NiIn4 [Ccce] / PBE / cell parameter a 6.261 Å / b 12.18 Å / c-axis lattice parameter 6.177 Å / D_calc 7.305 g/cm3 / mean nearest-neighbour distance 2.704 Å / minimum distance from In to its nearest neighbors 2.704 Å
RuCo3Si4 [R3] / PBEsol / cell parameter a 6.319 Å / c-axis lattice parameter 7.795 Å / D_calc 7.212 g/cm3 / mean nearest-neighbour distance 2.305 Å / minimum distance from Ru to its nearest neighbors 2.364 Å / d_max from Ru to its first coordination shell 2.786 Å
Ba2TiPbO6 [P4/mmm], at 2.5 GPa / PBE / cell parameter a 4.169 Å / c-axis lattice parameter 8.289 Å / D_calc 7.213 g/cm3 / mean nearest-neighbour distance 2.192 Å / minimum distance from Pb to its nearest neighbors 2.084 Å / d_max from Pb to its first coordination shell 2.219 Å
In4TeSeS2 [P3m1], +1.5% biaxial strain in the (0001) plane / PBE+D3(BJ) / cell parameter a 4.099 Å / c-axis lattice parameter 16.45 Å / D_calc 5.065 g/cm3 / mean nearest-neighbour distance 2.665 Å / minimum distance from S to its nearest neighbors 2.592 Å / d_max from S to its first coordination shell 2.594 Å
LaCoO3 [R-3c] / PBEsol / cell parameter a 5.417 Å / c-axis lattice parameter 12.83 Å / D_calc 7.511 g/cm3 / mean nearest-neighbour distance 2.014 Å [experiment: a = 5.446, c = 13.21 Å (rhombohedral perovskite, powder, from acetate gel, fired at 600 C, XRD), density 7280 kg/m³ (298 K, theoretical density from lattice constants)]
K2PtC2 [P-3m1] / PBE / cell parameter a 5.216 Å / c-axis lattice parameter 5.221 Å / D_calc 4.013 g/cm3 / mean nearest-neighbour distance 2.129 Å [experiment: a = 5.094, c = 5.227 Å (4 K, neutron powder diffraction)]
rock-salt tin monoselenide / PBEsol / cell parameter a 5.938 Å / D_calc 6.272 g/cm3 / mean nearest-neighbour distance 2.969 Å / minimum distance from Sn to its nearest neighbors 2.969 Å / d_max from Sn to its first coordination shell 2.969 Å [experiment: a = 6.02 Å (cF8); SnSe (orthorhombic, Pnma): density 6.18 g/cm³]
zinc metaphosphate [Cc], -1% uniaxial strain along [100] / PBEsol / cell parameter a 7.603 Å / b 7.681 Å / c-axis lattice parameter 16.48 Å / D_calc 3.084 g/cm3 / mean nearest-neighbour distance 1.562 Å / minimum distance from O to its nearest neighbors 1.487 Å [experiment: ZnP2O6 (Cc): a = 7.635, b = 7.608, c = 16.335 Å (single crystal, 293 K, single-crystal X-ray diffraction, on the paper's own axes); unstrained ZnP2O6 (amorphous): density 2.88 g/cm³ (melt-quenched glass)]